Simulation summary

At the HSE06 level, cupric molybdate-III (remark: not the ground state) shows a net magnetization of 0.17 Bohr magnetons per atom.
According to TM, MnNbAl (No. 194) (at the lattice parameters of TiNbAl) has a net magnetization of 0.86 Bohr magnetons per atom.
At the r2SCAN+rVV10 level, CoPdAg2In (P3m1) (+2.4% biaxial strain in the (0001) plane, other dimensions held) shows a net magnetization of 0.43 Bohr magnetons per atom.
At the r2SCAN level, MoCo2 (No. 71) shows a net magnetization of 0.80 Bohr magnetons per atom.
At the vdW-DF-cx level, Heusler Co2MnGa (Fm-3m) (-1% biaxial strain in the (111) plane) shows a net magnetization of 1.02 Bohr magnetons per atom. As measured, unstrained Co2MnGa (Fm-3m) has a saturation moment per atom of 1.035 μB (5 K, magnetometry).
According to HSE06, ordered FrMnBr2.5Cl0.5 (No. 38) (remark: not the ground state) has a net magnetization of 1.00 Bohr magnetons per atom.
According to r2SCAN, Ni5In (No. 189) (at the lattice parameters of Cu5In) has a net magnetization of 0.44 Bohr magnetons per atom.
According to TM, CrSbF6 (No. 148) has a net magnetization of 0.38 Bohr magnetons per atom.